Computed values

## NiAs-type CrTe (P63/mmc), +1.2% biaxial strain in the (11-20) plane
DFT (PBE) results
net moment: 1.76 μB per atom
experiment: unstrained CrTe (P63/mmc): saturation moment per atom = 1.25 μB (0 K)

## tetragonal AlRuLa2O6 (P4/mmm), at 5 GPa
DFT (PBE) results
remark: doubtful
net moment: 0.02 μB per atom

## tetragonal NiCo5Nb2Ti2 (P4/mmm), -1.5% uniaxial strain along [110]
DFT (PBE) results
net moment: 0.44 μB per atom

## trigonal CrTi2N3 (P-3m1)
r2SCAN meta-GGA results
net moment: 0.40 μB per atom

## tetragonal CuRh2 (I4/mcm), +0.5% biaxial strain in the (100) plane
DFT (PBE) results
net moment: 0.59 μB per atom

## cubic ReVSr2S6 (Fm-3m)
r2SCAN meta-GGA results
net moment: 0.00 μB per atom

## orthorhombic dicobalt germanide (Pnma)
vdW-DF-cx results
net moment: 0.23 μB per atom

## CeLaH4 (R-3m)
DFT (PBE) results
net moment: 0.15 μB per atom

## tetragonal Ni3Co3RuFe (P-4m2)
DFT (PBE) results
net moment: 1.28 μB per atom

## B2 TiAu (Pm-3m)
r2SCAN meta-GGA results
net moment: 0.56 μB per atom

## cubic MnHgSi (F-43m)
DFT (PBEsol) results
remark: not the ground state
net moment: 1.46 μB per atom

## Ru2IrCo (P3m1), -1% biaxial strain in the (0001) plane
DFT (PBE) results
net moment: 0.40 μB per atom

## beta-iron monoboride, spins alternating (010) planes
AM05 results
net moment: 0.00 μB per atom
experiment: FeB (Pnma): saturation moment per atom = 0.549 μB (powder, magnetometry)

## tetragonal SRO (I4/mcm)
DFT (PBE) results
net moment: 0.38 μB per atom
experiment: SrRuO3 (GdFeO3-type orthorhombic perovskite, Pnma): saturation moment per atom = 0.32 μB (approximate)

## rhombohedral SbFeO3 (R3m)
DFT-LDA results
net moment: 0.49 μB per atom

## Li3Cr2Zn3 (P4mm), +1.5% biaxial strain in the (001) plane
DFT-LDA results
net moment: 0.95 μB per atom

## L12 Ni3Cu, at 2 GPa
r2SCAN meta-GGA results
remark: doubtful
net moment: 0.42 μB per atom

## trigonal ReMo2HfS8 (P3m1), -4.5% uniaxial strain along [0001]
MS2 results
net moment: 0.02 μB per atom

## cubic GaV4S8 (F-43m)
WC results
net moment: 0.38 μB per atom
experiment: saturation moment per atom = 0.062 μB

## cubic Cu3Mn4LuO12 (Im-3)
PBE+U results
net moment: 0.80 μB per atom

## monoclinic VTi2HfO8 (Pm), +2.4% uniaxial strain along [100], other dimensions held
HSEsol results
net moment: 0.08 μB per atom

## V2SSe3 (P-3m1)
r2SCAN meta-GGA results
net moment: 0.31 μB per atom

## gamma′-NiFe3N, +1.5% uniaxial strain along [110], other dimensions held
DFT (PBEsol) results
net moment: 1.56 μB per atom
experiment: unstrained NiFe3N (Pm-3m): saturation moment per atom = 1.43 μB (powder)

## B2 HfCo (Pm-3m)
DFT (PBE) results
remark: not the ground state
net moment: 0.41 μB per atom

## Li2Cr3TeO8 (R-3m), +2.25% biaxial strain in the (10-10) plane
DFT (PBE) results
net moment: 0.57 μB per atom

## VTi2ZrN4 (P2/m), +1% biaxial strain in the (010) plane
DFT (PBE) results
net moment: 0.11 μB per atom

## monoclinic GdAsP2 (C2/m)
PBE+U results
net moment: 0.89 μB per atom

## orthorhombic NbHf2FeO8 (Cmm2)
DFT (PBEsol) results
net moment: 0.42 μB per atom

## rhombohedral Co2Fe (R3m), -3% biaxial strain in the (10-10) plane
vdW-DF2 results
net moment: 1.79 μB per atom

## monoclinic Ni4CuLi3O8 (C2/m)
PBE+U results
net moment: 0.50 μB per atom

## cubic AlCr4CuS8 (F-43m)
DFT (PBE) results
net moment: 0.86 μB per atom

## orthorhombic SnNi2CaO6 (Amm2)
r2SCAN meta-GGA results
net moment: 0.18 μB per atom